Computed values

Within PET-OMat-S (machine-learned potential), monoclinic SnAl2ZnN4 (space group Pm) (Pm-ordered, unlike-pair fraction 46%) is found to have a volume of 12.2 Å³/atom.
tetragonal Mn2TmGe2 (space group I4/mmm) (biaxial ε∥ = -1.5%, (110) plane) was studied in DFT-PBEsol, where its volume equals 15.7 Å³/atom.
Co3Sn2Sb (space group P4/mmm) was studied in PET-OMat-S (machine-learned potential), where its volume equals 16.0 Å³/atom.
Within DFT-r2SCAN, Ga7P2N4Sb (space group R3m) is found to have a volume of 16.2 Å³/atom.
B20 iron monosilicide (biaxial ε∥ = -4.5%, (110) plane) was studied in PET-MAD-S 1.6 (machine-learned potential), where its volume equals 10.1 Å³/atom.
orthorhombic tellurium (space group Pnnm) was studied in r2SCAN+D3(BJ), where its volume equals 39.8 Å³/atom. In experiments on Te (P3121), the volume is 33.99 Å³/atom (diffraction).
tetragonal Cu2Au4Y (space group I4/mmm) was studied in DFT-r2SCAN, where its volume equals 17.6 Å³/atom.
Within DFT-PBEsol, orthorhombic In2ScY5O2 (space group Amm2) is found to have a volume of 21.1 Å³/atom.
Nb2SnReSe8 (space group Cm) was studied in rev-vdW-DF2, where its volume equals 22.6 Å³/atom.
Within MACE-MPA-0 (machine-learned potential), Ba2MnTeO6 (space group P4/mmm) is found to have a volume of 14.8 Å³/atom. In experiments on Ba2MnTeO6 (Fm-3m), the volume is 13.84 Å³/atom (100 K, diffraction).
orthorhombic SnPb3SeTe2S (space group Pmm2) (biaxial ε∥ = -1.6%, (001) plane) was studied in DFT-r2SCAN (remark: doubtful: the cell may not be fully relaxed), where its volume equals 30.3 Å³/atom.
Within DFT-r2SCAN, orthorhombic Fe3Ce2LaGe9 (space group Fmm2) (biaxial ε∥ = +0.5%, (001) plane) is found to have a volume of 18.3 Å³/atom.